First-principles data

1. KCu2P2S6 in C2/m: HSE06 hybrid DFT calculated least direct gap 0.44 eV
2. CeAgBr6 in P-1: HSE06 hybrid DFT calculated least direct gap 1.01 eV
3. CsKS3 in Cmc21: HSE06 hybrid DFT calculated least direct gap 2.62 eV, calculated band gap with spin-orbit coupling 2.51 eV
4. CsLuTe2 in P63/mmc, #194: HSE06 hybrid DFT calculated least direct gap 2.68 eV, calculated band gap with spin-orbit coupling 1.64 eV, calculated least direct gap with spin-orbit coupling 2.34 eV
5. C8H6BrN3O2 in P-1: HSE06 hybrid DFT calculated least direct gap 3.94 eV, calculated band gap with spin-orbit coupling 3.75 eV
6. CoFe2V3(PO4)6 in P1, #1: HSE06 hybrid DFT calculated least direct gap 1.31 eV
7. Sr2Ru3O8 in C2/m: HSE06 hybrid DFT calculated least direct gap 1.94 eV
8. InRuI6 in C2, #5: HSE06 hybrid DFT calculated least direct gap 1.39 eV
9. Ba2CrUO6 in Fm-3m, #225: HSE06 hybrid DFT calculated least direct gap 3.84 eV
10. Mg3Sn(CO3)4 in R32, #155: HSE06 hybrid DFT calculated least direct gap 5.20 eV, calculated band gap with spin-orbit coupling 5.01 eV, calculated least direct gap with spin-orbit coupling 5.01 eV
11. MgFeGa4O8 in Cm, #8: HSE06 hybrid DFT calculated least direct gap 1.16 eV
12. Mg2SnBr6 in P-31m, #162: HSE06 hybrid DFT calculated least direct gap 3.61 eV, calculated band gap with spin-orbit coupling 3.55 eV, calculated least direct gap with spin-orbit coupling 3.55 eV
13. Na5PuO5 in C2/m: HSE06 hybrid DFT calculated least direct gap 3.19 eV
14. grumiplucite (Bi2HgS4): HSE06 hybrid DFT calculated least direct gap 1.70 eV, calculated band gap with spin-orbit coupling 1.34 eV, calculated least direct gap with spin-orbit coupling 1.34 eV [experiment: band gap = 1.41 eV (powder, diffuse reflectance)]
15. SrInBr2Cl in P21/m, #11: HSE06 hybrid DFT calculated least direct gap 3.67 eV, calculated band gap with spin-orbit coupling 3.50 eV
16. SrAg2NpBr8 in P-1, #2: r2SCAN+U calculated least direct gap 1.19 eV, calculated band gap with spin-orbit coupling 1.17 eV
17. LaAlS3 in Pna21, #33: r2SCAN meta-GGA calculated least direct gap 2.89 eV
18. Rb2LiAlF6 in R-3m, #166: HSE06 hybrid DFT calculated least direct gap 9.80 eV, calculated band gap with spin-orbit coupling 9.80 eV
19. Hf2ZrPd4Sb4 in I-42m, #121: HSE06 hybrid DFT calculated least direct gap 1.25 eV, calculated band gap with spin-orbit coupling 0.92 eV, calculated least direct gap with spin-orbit coupling 1.22 eV
20. BaV2F8 in C2/m, #12: HSE06 hybrid DFT calculated least direct gap 3.59 eV
21. Na3SmEr2Te6 in C2/m: HSE06 hybrid DFT (remark: 4f levels left out) calculated least direct gap 2.44 eV, calculated band gap with spin-orbit coupling 1.46 eV, calculated least direct gap with spin-orbit coupling 2.30 eV
22. RuI2Br in Ama2: HSE06 hybrid DFT calculated least direct gap 0.73 eV
23. C16H13N3S2 in P21: HSE06 hybrid DFT calculated least direct gap 3.96 eV, calculated band gap with spin-orbit coupling 3.96 eV
24. FrPb(CO3)F in P-6m2, #187: HSE06 hybrid DFT calculated least direct gap 5.10 eV, calculated band gap with spin-orbit coupling 4.04 eV, calculated least direct gap with spin-orbit coupling 4.04 eV
25. CH3O7PrS in P43: HSE06 hybrid DFT (remark: 4f levels left out) calculated least direct gap 6.45 eV
26. SnP4O11 in P-1, #2: r2SCAN meta-GGA calculated least direct gap 4.83 eV, calculated band gap with spin-orbit coupling 4.73 eV
27. K3Tl3CrBr8 in C2/m, #12: HSE06 hybrid DFT calculated least direct gap 2.93 eV, calculated band gap with spin-orbit coupling 2.85 eV
28. Bi14MoO24 in P1, #1: r2SCAN meta-GGA calculated least direct gap 3.22 eV, calculated band gap with spin-orbit coupling 2.84 eV
29. MnGeF4 in C2/c: HSE06 hybrid DFT calculated least direct gap 4.57 eV
30. Li6CuO4 in P42/nmc, #137: HSE06 hybrid DFT calculated least direct gap 3.27 eV
31. CsTlV2O6 in C2/c, #15: HSE06 hybrid DFT calculated least direct gap 4.12 eV, calculated band gap with spin-orbit coupling 3.89 eV, calculated least direct gap with spin-orbit coupling 4.09 eV
32. CuCr2O5 in C2/c, #15: HSE06 hybrid DFT calculated least direct gap 1.76 eV